First-principles data

HSE06 run on Au2Al2S2TeSe (P1) finished: calculated energy band gap = 2.5 eV
AM05 run on Zr5HfC3N3 (P3m1), in the HfNb5C3N3 lattice finished: calculated energy band gap = 0.0 eV
GW (G0W0 from r²SCAN) run on Zn3Mg3S2Te4 (P1) finished: calculated energy band gap = 2.6 eV
rev-vdW-DF2 run on PbFCl-type LaSeF (P4/nmm) finished: calculated energy band gap = 1.1 eV [expt.: band gap 2.2 eV]
HSE06 run on Zn2Cd2S3Se (Amm2) finished: calculated energy band gap = 2.1 eV
HSE06 run on LiLa2CuO2S2 (P-4m2), +1.6% biaxial strain in the (100) plane finished: calculated energy band gap = 3.2 eV
LDA run on LuWO4 (Cmmm) (remark: doubtful: a missing or small moment may come from starting with too little spin, or none) finished: calculated energy band gap = 0.0 eV
r²SCAN+SOC run on NbHf2VC4 (Cmmm) finished: calculated energy band gap = 0.0 eV